With HISS, we obtain for AgInSe4Zn2 (I-42m) a calculated smallest direct gap of 1.964 eV and a direction-averaged hole mass mh (harmonic mean) of 0.310 m_0.
With HSE06, we obtain for CaFeBiHfO6 (R3) (remark: not the ground state) a ρ of 7.218 g cm⁻³, a mean NN distance of 2.073 Å, a cell length a of 5.491 Å, a c-axis length of 15.31 Å, an average distance between Bi and its 6 nearest neighbours of 2.386 Å and an average distance between Fe and its 6 nearest neighbours of 2.073 Å.
Calculations on Bi2NbTa (Pmm2) (ε_biax = +1% in the (010) plane) with PBEsol (remark: without LO-TO splitting) yield a highest phonon wavenumber at q = 0 (without LO–TO splitting) of 213 1/cm.
With SG4, we obtain for O8SnSr4Ti (C2/m) an average electronic part of the relative permittivity of 4.386 and a directionally averaged long-wavelength refractive index of 2.094.
Calculations on In2IrRh (P4/mmm) with LDA yield a density of states within about 0.4 eV of the Fermi energy of 0.442 states/eV per atom and an excess enthalpy over a mechanical mixture of Pm-3m RhIn and Pm-3m IrIn of -9.541 meV/atom.
Calculations on InAl3P4 (Pm) with PBEsol yield an isotropic aggregate VP of 6.632 km s⁻¹, a transverse elastic wave velocity in the polycrystal of 3.627 km s⁻¹ and a Debye temperature from elastic wave velocities of 432.5 K.
With PET-MAD-S 1.6 (machine-learned potential), we obtain for hexagonal tantalum diboride (ε_biax = +2.4% in the (10-10) plane) a lowest q = 0 optical phonon frequency ν_opt (minus sign if imaginary) of 379.4 1/cm.
With r²SCAN, we obtain for Ba2Cd2Sr (P-3m1) a density of states within about 0.2 eV of the Fermi energy of 1.126 states/eV per atom, a Drude plasma energy ħω_p averaged over directions of 2.769 eV, an in-plane Drude plasma frequency of 2.461 eV, a bare c-axis plasma frequency ωp,c of 3.301 eV, a directionally averaged resistivity–mean free path product of 22.79 10⁻¹⁶ Ω m² and a ρ0λ within the basal plane of 27.28 10⁻¹⁶ Ω m².
Calculations on GeIn2Ni3 (P6/mmm) with HSE06 yield an atomic volume of 16 Å³/atom.
Calculations on Tl2Zn (I4/mcm) (with the lattice vectors of ZnIn2) with PBEsol yield a density of states within about 0.2 eV of the Fermi energy of 0.369 states/eV per atom.
With r2SCAN+D4, we obtain for Cd2HgZnSe4 (Cm) (remark: doubtful: it includes the strain energy of another functional's geometry) a ΔHf of -0.6 eV per atom.
Calculations on CaIrRuSn2 (I-4m2) with r²SCAN yield a lowest q = 0 optical phonon frequency ν_opt (minus sign if imaginary) of 72.88 1/cm.
With LDA, we obtain for AsO4V (I41/amd) a direction-averaged hole mass mh (harmonic mean) of 0.558 m_0.
Calculations on Cs2AcLaTeS3 (Pm) (on the lattice of Cs2AcLaSeS3) with HSE06 yield a calculated smallest direct gap of 2.613 eV.
Calculations on Hf2NSi (P63/mmc) with HSE06 yield an atomic volume of 15 Å³/atom.
With HSE06, we obtain for In4O9Sr3 (R3) (with the lattice vectors of Sr3Lu4O9) a mean NN distance of 2.248 Å and a mean distance between the indium site and the 6 closest atoms of 2.230 Å.
With DD-r2SCANH, we obtain for GaAlSeS (P3m1) (-1% biaxial strain in the (0001) plane) a calculated smallest direct gap of 3.443 eV.
Calculations on Cu4MgZr (F-43m) with r²SCAN yield a density of states within about 0.2 eV of the Fermi energy of 0.405 states/eV per atom.
With HSE06, we obtain for NZr2 (Pnnm) (remark: doubtful: it includes the strain energy of another functional's geometry) a ΔHf of -1.3 eV per atom.
Calculations on orthorhombic CuGeO3 (Pmma) (-1.5% uniaxial strain along [010], other dimensions held) with rVV10 (remark: not the ground state; without LO-TO splitting) yield a highest phonon wavenumber at q = 0 (without LO–TO splitting) of 787 1/cm. In the lab, unstrained CuGeO3 (orthorhombic, Pmma) shows a highest zone-centre phonon of 880 cm⁻¹ (powder, 300 K, FT-Raman spectroscopy).
With HSE03, we obtain for Pt8Sn (I4/mmm) a calculated VBM–CBM gap of 0.0 eV.
Calculations on Ni3OSe5 (R3) with PBEsol+DMFT yield a maximum dynamically screened moment of a d shell in the paramagnetic state of 0.097 μB, a maximum equal-time d-shell moment of 1.051 μB and a quasi-particle mass in units of the bare band mass of 1.169.
With r²SCAN, we obtain for Re2N (P63/mmc) a ΔHf of -0.1 eV per atom. In the lab, Re2N (phase not stated) shows a formation enthalpy of 1 kcal/mol (298 K).
With optB86b-vdW, we obtain for At8BeZn3 (C2) (remark: doubtful: it includes the strain energy of another functional's geometry) a ΔHf of -0.5 eV per atom.